DFT results

monoclinic ordered Zr<sub>0.5</sub>Ti<sub>0.5</sub>O<sub>2</sub> in P2<sub>1</sub>/m, (010) facet, 7.7 Å thick by HSEsol => calculated band gap 5.4 eV [lab value: bulk Zr0.5Ti0.5O2 (alloy, Pbcn): band gap 3.65 eV (diffuse reflectance at room temperature)]